C<sub>6</sub>H<sub>4</sub>Br<sub>2</sub>O<sub>2</sub>Se (Pc)
functional: r²SCAN+D3(BJ)-ATM
V/N: 14.0 A^3/atom
expt.: volume = 13.96 Å³/atom (120 K, diffraction)

Ga<sub>2</sub>AlP<sub>3</sub> (gallium aluminum phosphide) (Cm), +1% isotropic strain within the (010) plane
functional: GFN1-xTB (tight binding)
V/N: 22.4 A^3/atom

Hf-Ta-Fe compound HfTaFe<sub>4</sub> (P-3m1)
functional: PBEsol
remark: doubtful
V/N: 12.9 A^3/atom

SrScAgTe<sub>3</sub> (strontium scandium silver telluride) (P2<sub>1</sub>/m)
functional: MACE-MPA-0+D3(BJ) (machine-learned potential)
remark: doubtful: it relaxed to a cell whose proportions differ from the given one's by over 8%
V/N: 28.1 A^3/atom

ZrV<sub>2</sub>N (zirconium vanadium nitride) (P4/nmm)
functional: PET-OMat-S (machine-learned potential)
V/N: 13.2 A^3/atom

Pd-Co compound Pd<sub>3</sub>Co (P6<sub>3</sub>/mmc), +0.75% isotropic strain within the (0001) plane
functional: MACE-MPA-0 (machine-learned potential)
V/N: 14.7 A^3/atom

Al-Ni compound AlNi (C2/m), -3% isotropic strain within the (001) plane
functional: PBEsol
V/N: 12.1 A^3/atom
expt.: unstrained AlNi (Pm-3m): volume = 11.96 Å³/atom (diffraction)

titanium disulphide (P6<sub>3</sub>/mmc)
functional: r²SCAN+D3(BJ)
V/N: 19.2 A^3/atom
expt.: TiS2 (C2/m): volume = 39.12 Å³/atom (diffraction)

Ba<sub>2</sub>PbSn<sub>2</sub>O<sub>7</sub> (barium lead tin oxide) (I4/mmm), 10 GPa
functional: PBEsol
V/N: 14.1 A^3/atom

Zr<sub>6</sub>CrSb<sub>2</sub> (zirconium chromium antimonide) (P-62m), -0.5% [1-100] uniaxial strain
functional: r2SCAN
V/N: 21.5 A^3/atom

V-Co compound VCo (Pm-3m), +3% [111] uniaxial strain
functional: PBEsol
V/N: 11.8 A^3/atom

Nb-Co-Pt-Al compound Nb<sub>4</sub>CoPt<sub>3</sub>Al<sub>4</sub> (Pm), -0.8% [010] uniaxial strain
functional: PET-OMAD-S (machine-learned potential)
V/N: 15.3 A^3/atom

La3Ni2O6 (I4/mmm), -1.2% biaxial strain in the (001) plane
functional: r2SCAN
V/N: 13.5 A^3/atom
expt.: unstrained La3Ni2O6 (I4/mmm): volume = 13.83 Å³/atom (298 K, diffraction)

Ag<sub>2</sub>FeV<sub>3</sub>O<sub>10</sub> (silver iron vanadium oxide) (Pm)
functional: PBE+U
V/N: 14.0 A^3/atom

BeAg2HfS4 (I-42m)
functional: r²SCAN0
V/N: 21.2 A^3/atom

CaMg<sub>2</sub>AgSi (calcium magnesium silver silicide) (I4mm)
functional: optPBE-vdW
V/N: 22.5 A^3/atom

La<sub>7</sub>YO<sub>12</sub> (lanthanum yttrium oxide) (Pm), -0.8% isotropic strain within the (001) plane
functional: PET-OMat-S (machine-learned potential)
V/N: 15.6 A^3/atom

β-HgS (F-43m), -1.2% uniaxial strain along [111]
functional: HSE06
V/N: 25.9 A^3/atom
expt.: unstrained HgS (F-43m): volume = 25.05 Å³/atom (diffraction)

ZnGaAlS<sub>4</sub> (zinc gallium aluminum sulfide) (I-4), -2.4% isotropic strain within the (001) plane
functional: MACE-MPA-0 (machine-learned potential)
V/N: 21.1 A^3/atom

Zr<sub>2</sub>VSb (zirconium vanadium antimonide) (P4/mmm)
functional: PET-OMat-S (machine-learned potential)
V/N: 20.3 A^3/atom

FeNi6Sb (P4/mmm)
functional: PET-OMat-S (machine-learned potential)
V/N: 12.0 A^3/atom

IrSnTe<sub>4</sub> (iridium tin telluride) (C2/m)
functional: PBEsol
V/N: 27.2 A^3/atom

Sr<sub>2</sub>Bi<sub>2</sub>O<sub>2</sub>Se<sub>3</sub> (C2/m), 4 GPa
functional: r2SCAN
V/N: 23.0 A^3/atom
expt.: Sr2Bi2O2Se3 (P21/c) at ambient pressure: volume = 24.33 Å³/atom (295 K, diffraction)

Ru-Ni-Pt compound RuNi<sub>3</sub>Pt<sub>2</sub> (P3m1)
functional: PET-OMat-S (machine-learned potential)
V/N: 13.2 A^3/atom

Pt4Cd3Al (I4/mmm)
functional: PBEsol
V/N: 16.1 A^3/atom

VSi<sub>2</sub>C<sub>3</sub> (Cmc2<sub>1</sub>)
functional: r2SCAN
V/N: 10.8 A^3/atom

Ta-Mn-Ir compound Ta<sub>5</sub>Mn<sub>4</sub>Ir (P4/mmm)
functional: PBEsol
V/N: 14.3 A^3/atom

Hf-Mn-Cu compound Hf<sub>5</sub>Mn<sub>4</sub>Cu (P4/mmm), -1.2% [110] uniaxial strain
functional: PBEsol
V/N: 15.4 A^3/atom

Mg<sub>2</sub>Hg<sub>2</sub>SeTe<sub>3</sub> (R3m)
functional: r2SCAN
V/N: 33.0 A^3/atom

L12 TiPd<sub>3</sub>
functional: optB88-vdW
V/N: 15.2 A^3/atom
expt.: volume = 13.94 Å³/atom (diffraction)

Al-Cu compound Al<sub>3</sub>Cu<sub>4</sub> (I4/mmm)
functional: SevenNet-0 (machine-learned potential)
V/N: 13.1 A^3/atom

AuAsSe (P2<sub>1</sub>/m), 1.5 GPa
functional: LDA
V/N: 19.6 A^3/atom